DFT results

Calculations on Cs1 H3 Mn1 (space group P6_3/mmc, #194) with r2SCAN+rVV10 yield a maximum on-site magnetic moment of 3.69 μB, a saturation magnetization of 0.00 T and an energy by which FM order is favored over the best competing order of -134 meV per magnetic atom. Calculations on YCo2NiZn2 (space group P6/mmm) with DFT (r2SCAN) yield a maximum on-site magnetic moment of 1.82 μB, a saturation magnetization of 0.00 T, a magnitude of the spin polarisation of the Fermi-level density of states of 0.0 % and an energy by which FM order is favored over the best competing order of -7 meV per magnetic atom. Calculations on goethite (iron oxyhydroxide) with r2SCAN+U yield a maximum on-site magnetic moment of 3.92 μB, a saturation magnetization of 0.00 T and an energy by which FM order is favored over the best competing order of -160 meV per magnetic atom. When it is measured, the ordered moment is 4.45 μB (powder, for Fe, neutron diffraction) and the saturation magnetisation is 0.0025 T (goethite, weak parasitic ferromagnetism, approximate). Calculations on Mn3 Rh4 Te1 (space group R-3m, #166) with DFT (r2SCAN) yield a maximum on-site magnetic moment of 4.07 μB, a saturation magnetization of 1.46 T, a magnitude of the spin polarisation of the Fermi-level density of states of 100 % and an energy by which FM order is favored over the best competing order of 25 meV per magnetic atom. Calculations on manganese hexacyanoosmate(II) (space group P-31m, #162) with DFT (r2SCAN) yield a maximum on-site magnetic moment of 4.23 μB, a saturation magnetization of 0.00 T and an energy by which FM order is favored over the best competing order of -12 meV per magnetic atom. Calculations on Co2 Fe1 Ni2 Y1 (space group Cmmm, #65) with DFT (r2SCAN) yield a maximum on-site magnetic moment of 2.89 μB, a saturation magnetization of 0.93 T, a magnitude of the spin polarisation of the Fermi-level density of states of 69 % and an energy by which FM order is favored over the best competing order of 35.7 meV per magnetic atom. Calculations on O4 Sc1 Sr2 (space group I4/mmm, #139) with DFT (r2SCAN) yield a maximum on-site magnetic moment of 0.31 μB, a saturation magnetization of 0.11 T, a magnitude of the spin polarisation of the Fermi-level density of states of 100 % and an energy by which FM order is favored over the best competing order of 14 meV per magnetic atom. Calculations on Cs4Pu3O12 (space group Immm) with DFT (r2SCAN) yield a maximum on-site magnetic moment of 1.75 μB, a saturation magnetization of 0.00 T and an energy by which FM order is favored over the best competing order of -25 meV per magnetic atom. Calculations on Ge3 La1 Mn1 (space group P6_3/mmc, #194) with DFT-PBE yield a maximum on-site magnetic moment of 2.30 μB, a saturation magnetization of 0.24 T, a magnitude of the spin polarisation of the Fermi-level density of states of 10 % and an energy by which FM order is favored over the best competing order of 19 meV per magnetic atom. With DFT (r2SCAN), we obtain for Eu1 Lu1 N2 (space group P4/mmm, #123) a maximum on-site magnetic moment of 6.11 μB, a saturation magnetization of 1.20 T, a magnitude of the spin polarisation of the Fermi-level density of states of 100 % and an energy by which FM order is favored over the best competing order of 6 meV per magnetic atom. With DFT (r2SCAN), we obtain for Cs2 Mg1 Mn4 Sb4 (space group Amm2, #38) a maximum on-site magnetic moment of 4.10 μB, a saturation magnetization of 0.00 T, a magnitude of the spin polarisation of the Fermi-level density of states of 0.0 % and an energy by which FM order is favored over the best competing order of -252 meV per magnetic atom. Calculations on Cl6 Mo1 Rb1 V1 (space group P3m1, #156) with DFT-PBE yield a maximum on-site magnetic moment of 2.02 μB and a saturation magnetization of 0.00 T. Calculations on Tl4MnI6 (space group Im-3m) with r2SCAN+U+rVV10 yield a maximum on-site magnetic moment of 4.64 μB, a saturation magnetization of 0.00 T and an energy by which FM order is favored over the best competing order of -1 meV per magnetic atom. With r2SCAN+U, we obtain for Cl6 Ni2 Pd1 (space group C2/m, #12) a maximum on-site magnetic moment of 1.67 μB, a saturation magnetization of 0.00 T and an energy by which FM order is favored over the best competing order of -2 meV per magnetic atom. With DFT (r2SCAN), we obtain for B1 Cr1 Si2 W4 (space group I4/mcm, #140) a maximum on-site magnetic moment of 1.30 μB, a saturation magnetization of 0.00 T, a magnitude of the spin polarisation of the Fermi-level density of states of 0.0 % and an energy by which FM order is favored over the best competing order of -25 meV per magnetic atom. Calculations on antifluorite K2ReBr6 (space group Fm-3m) with HSE06+D3 yield a maximum on-site magnetic moment of 2.01 μB, a saturation magnetization of 0.00 T and an energy by which FM order is favored over the best competing order of -17 meV per magnetic atom. With r2SCAN+U, we obtain for Ba2 Cr1 O6 Os1 (space group P-3m1, #164) a maximum on-site magnetic moment of 2.18 μB, a saturation magnetization of 0.00 T and an energy by which FM order is favored over the best competing order of -195 meV per magnetic atom. With r2SCAN+U, we obtain for O4 V1 W1 (space group Cmmm, #65) a maximum on-site magnetic moment of 1.55 μB, a saturation magnetization of 0.53 T and an energy by which FM order is favored over the best competing order of 2 meV per magnetic atom. Calculations on Fe1 Li1 Ni2 O4 (space group P4/mmm, #123) with DFT (r2SCAN) yield a maximum on-site magnetic moment of 3.82 μB, a saturation magnetization of 0.00 T and an energy by which FM order is favored over the best competing order of -209 meV per magnetic atom. Calculations on Co1 Cu3 O4 (space group Pmma, #51) with r2SCAN+U yield a maximum on-site magnetic moment of 2.55 μB, a saturation magnetization of 0.00 T and an energy by which FM order is favored over the best competing order of -96 meV per magnetic atom. Calculations on Eu2 F2 Se1 (space group P-3m1, #164) with DFT (r2SCAN) (remark: the magnetic order is undecided) yield a maximum on-site magnetic moment of 6.72 μB, a saturation magnetization of 1.54 T and an energy by which FM order is favored over the best competing order of 1 meV per magnetic atom. With DFT (r2SCAN), we obtain for MnPdAs (space group Pnma) a maximum on-site magnetic moment of 4.08 μB, a saturation magnetization of 0.97 T and a magnitude of the spin polarisation of the Fermi-level density of states of 89 %. Calculations on Zr2Co3CuSn2 (space group P-4m2) with DFT (r2SCAN) yield a maximum on-site magnetic moment of 1.43 μB, a saturation magnetization of 0.28 T, a magnitude of the spin polarisation of the Fermi-level density of states of 46 % and an energy by which FM order is favored over the best competing order of 33 meV per magnetic atom. With DFT (r2SCAN), we obtain for Fe1 Li2 O4 V1 (space group C222_1, #20) a maximum on-site magnetic moment of 3.71 μB, a saturation magnetization of 0.00 T, a magnitude of the spin polarisation of the Fermi-level density of states of 0.0 % and an energy by which FM order is favored over the best competing order of -147 meV per magnetic atom.